DFT results

When PtPdCl8 (Imm2) is calculated with PET-MAD-S 1.6 (machine-learned potential) (remark: without LO-TO splitting), the top zone-centre optical mode is 366 cm^-1.
We ran PET-MAD-S 1.6 (machine-learned potential) on ordered In₀.₂Ga₀.₄Al₀.₄Sb (R3m) (remark: without LO-TO splitting) and found that its top zone-centre optical mode is 320 cm^-1.
When CuPt-ordered GaP₀.₅As₀.₅ is calculated with GGA-PBEsol (remark: without LO-TO splitting), the top zone-centre optical mode is 350 cm^-1.
When ordered Cd₀.₂₅Zn₀.₇₅S₀.₆₂₅Se₀.₃₇₅ (P3m1) is calculated with MACE-MPA-0 (machine-learned potential) (remark: without LO-TO splitting), the top zone-centre optical mode is 308 cm^-1.
We ran PET-OMAD-S (machine-learned potential) on BeMgS₄ (P2₁/c) (remark: without LO-TO splitting) and found that its top zone-centre optical mode is 476 cm^-1.
When ordered HgS₀.₆Se₀.₄ (R3m) is calculated with Stillinger-Weber (force field) (remark: without LO-TO splitting), the top zone-centre optical mode is 342 cm^-1.
When ordered Si₀.₅Ge₀.₅ (R3̄m) (biaxial ε∥ = -0.5%, (112̄0) plane) is calculated with GFN1-xTB (tight binding) (remark: without LO-TO splitting), the top zone-centre optical mode is 397 cm^-1. In the lab, Si0.5Ge0.5 (diamond-type random alloy, Fd-3m) shows a highest zone-centre phonon of 490 cm⁻¹ (film, 300 K, Raman scattering).
When Ga2S3 (R-3c) (on the lattice of In2S3) is calculated with GGA-PBEsol (remark: without LO-TO splitting), the top zone-centre optical mode is 249 cm^-1. When unstrained Ga2S3 (Cc) is measured, the highest zone-centre phonon is 407 cm⁻¹ (powder, Raman scattering).